DFT results

wurtzite HgSe (P6_3mc) | DFT-PBEsol | total magnetic moment per atom: 0.00 μB per atom
Mg5In3 intermetallic (Fmmm) | DFT (r2SCAN) | total magnetic moment per atom: 0.00 μB per atom
Ba2NF (R-3m) | r²SCAN+rVV10 | ΔEf: -2.03 eV per atom
half-Heusler YNiSb, (100) surface, without spin polarization | DFT (r2SCAN) | surface energy per unit area: 1.29 J/m2
Mn2FeAl3 intermetallic (P4/mmm) | DFT (r2SCAN) | V/N: 13.3 Å3/atom
Mg5ZnO6 (C2/m) | hybrid DFT (HSE06) | calculated Eg: 5.50 eV
BaNb2O3(PO4)2 (R-3m) | hybrid DFT (HSE06) | calculated Eg: 3.51 eV; vs lab value: band gap 3.55 eV (powder, UV/Vis spectroscopy)
CaZn2As2 (P-3m1) | r²SCAN+rVV10 | density: 5.19 g/cm3 | decomposition energy (negative if stable): -95 meV/atom | cohesive energy Ec: 3.14 eV per atom; vs lab value: density 5.06 g/cm³ (CaAl2Si2 type, X-ray density, X-ray diffraction)
silver gallium aluminum selenide (Ag2GaAlSe4) (I-4) | hybrid DFT (HSE06) | V/N: 24.9 Å3/atom
strontium cobalt germanide (SrCoGe3) (I4mm) | a learned potential, Reuss's bound at 300 K, on a structure that the potential relaxed and DFT didn't | KR (300 K, MLIP): 80.3 GPa
Co4GeO8 (F-43m), without spin polarization | DFT (r2SCAN) | G-modulus: 83.9 GPa | Young's modulus of elasticity: 217 GPa
scandium titanium nitride (ScTi2N3) (P-3m1), (01-12) surface | DFT (r2SCAN) | surface energy per unit area: 1.46 J/m2
Y5Ge3 (P63/mcm) | DFT (r2SCAN) | ΔEf: -0.93 eV per atom; vs lab value: formation enthalpy -719 kJ/mol, or -0.931 eV per atom (give or take 0.052, at 298 K)
CsAgP2O6 (P2_1/c) | hybrid DFT (HSE06) | V/N: 17.1 Å3/atom
sapphire (Al2O3) | DFT (r2SCAN) | B0: 256 GPa; vs lab value: bulk modulus 257 GPa (corundum)
Ni3Ti-type ZrPd3 | DFT (r2SCAN) | calculated Eg: 0.00 eV
Ag2GeSeS2 (Cmc2_1), (100) surface | r²SCAN+rVV10 | surface energy per unit area: 0.31 J/m2
Fe5GeB2 (I4/mcm) | DFT (r2SCAN) | calculated Eg: 0.00 eV
cesium sodium cobalt oxide (Cs2Na4Co2O5) (P4_2/mnm) | hybrid DFT (HSE06) | calculated Eg: 3.54 eV
PbSiO4 (I-4) | hybrid DFT (HSE06) | calculated minimum vertical gap between the valence and conduction bands: 3.99 eV
AgPt2Se3 (P-3m1) | hybrid DFT (HSE06) | total magnetic moment per atom: 0.00 μB per atom
strontium nickel oxide (SrNi4O8) (R-3m), u: 2.0 | the RPA on the spins' coupling (on r²SCAN+U's orbitals) | energy of antiparallel relative to parallel spins in the random phase approximation: -5 meV per magnetic atom
Nb3Mo2 (I4/mmm) | DFT (r2SCAN) | G-modulus: 63 GPa | Young's modulus of elasticity: 172 GPa
Cd5TeSe4 (I-4) | DFT (r2SCAN) | ΔEf: -0.72 eV per atom